Calculated properties

Compound, Space group, System, Method, Remark, Result, experiment
Ca2In, "Cmc2_1, no. 36", -, BEEF-vdW, -, volume 34.4 Å3/atom, Ca2In (Pnma): volume 32.53 Å³/atom (diffraction)
B2 strontium monotelluride, -, at 2 GPa, DFT-LDA, -, volume 30.1 Å3/atom, -
Cs4KCuO2Se, "P4/mmm, no. 123", -, HSE, -, theoretical electronic band gap 2.07 eV, -
COSe, "R3m, no. 160", -, HSE06+D3, without LO-TO splitting, maximum zone-center phonon frequency (no LO-TO splitting) 2067 cm-1, -
Sn4B2TeSe, "P-6m2, no. 187", -, GGA-PBEsol, -, volume 20.2 Å3/atom, -
pyrochlore Sc2Si2O7, Fd-3m, -, rSCAN, -, hole conductivity effective mass (directional harmonic mean) 1.403 m_e, -
SrPbZn2O2S2, P3m1, -, r2SCAN+rVV10, -, E_f -1.62 eV per atom, -
Zr2FeIr2CoAl2, "P-4m2, no. 115", on the lattice of Ti2FeIr2CoAl2, HSE, -, mean density of states in a window of roughly ±0.2 eV centred on EF 0.102 states/eV per atom; electron spin polarization in an energy window around EF 100 %; largest local magnetic moment (spin contribution) 1.493 Bohr magnetons, -
molybdenum oxide tetrachloride, "I4, no. 79", -, optB88-vdW, -, isotropic shear modulus μ (Hill approximation) 11.97 GPa; isotropic Young's modulus in the Voigt–Reuss–Hill (VRH) scheme 29.49 GPa; elastic stiffness c11 23.66 GPa; elastic stiffness c12 12.67 GPa; elastic stiffness c13 10.93 GPa, -
Pb2Zn2SeTe3, P-4m2, -, HSE, -, theoretical lowest direct bandgap 1.423 eV; hole conductivity effective mass (directional harmonic mean) 0.430 m_e, -
WTaMoCo5, "Cm, no. 8", on the lattice of WTaMoRu5, GGA-PBEsol, -, total magnetic moment per atom 0.09 μB/atom, -
Y4Hf3Ti3O18, "Cm, no. 8", -, MACE-MPA-0 (machine-learned potential), -, E_f -3.46 eV per atom, -
Ni2Fe3Co2, "Imm2, no. 44", -, HSE, -, total magnetic moment per atom 2.02 μB/atom, -
MnGaGe, "P4/nmm, no. 129", spins alternating (001) planes, r²SCAN, -, cell parameter a 3.985 angstrom; unit-cell edge length c 5.921 angstrom; ρ 6.969 g/cm³; average nearest-neighbour interatomic distance 2.525 angstrom, "MnGaGe (P4/nmm): a = 3.966, c = 5.885 Å"
NaZnBiSb, "I4/mmm, no. 139", -, PET-OMat-S (machine-learned potential), -, volume 28.0 Å3/atom, -
Ca2CuRh3, "R-3m, no. 166", -, PET-OMat-S (machine-learned potential), -, elastic stiffness c44 41.00 GPa; Hill-averaged Poisson ratio 0.310; longitudinal wave velocity of the polycrystalline aggregate 4.896 km/s; polycrystalline shear wave velocity 2.571 km/s; Debye temperature derived from elastic moduli 328.6 K, -
Mo3Pd, Pm-3n, -, GGA-PBEsol, -, bulk modulus B 270 GPa, -
Sb2SSe2, "C2/m, no. 12", at 0.5 GPa, rev-vdW-DF2, -, volume 26.4 Å3/atom, -
Ru2In3Pb, Pmmm, -, r2SCAN+SOC, -, theoretical electronic band gap 0.00 eV, -
Pb2VMo2Se10, "P-3m1, no. 164", -, MS-B86bl, -, mean density of states in a window of roughly ±0.4 eV centred on EF 0.676 states/eV per atom; electron spin polarization in an energy window around EF 15.19 %; largest local magnetic moment (spin contribution) 1.525 Bohr magnetons, -
RuNi2Cu3, Pm, -, r²SCAN, -, E_f 0.12 eV per atom, -
Mn2CoNi4, "Imm2, no. 44", -, HSE12s, -, mean density of states in a window of roughly ±0.2 eV centred on EF 0.273 states/eV per atom; electron spin polarization in an energy window around EF -32.95 %; largest local magnetic moment (spin contribution) 4.000 Bohr magnetons, -
FeMn3Ni3, P1, -, HSE, doubtful: it includes the strain energy of another functional's geometry, E_f 0.31 eV per atom, -
TaP, Fm-3m, -, DFT-LDA, -, E_f -0.51 eV per atom, -